Ce2Te4O11Cl2 (P-1): theory against experiment

### Volume
| source | value | notes |
|---|---|---|
| experiment | 18.24 Å³/atom | 100 K, diffraction |
| DFT-r2SCAN | 19.06 Å³/atom | calculated |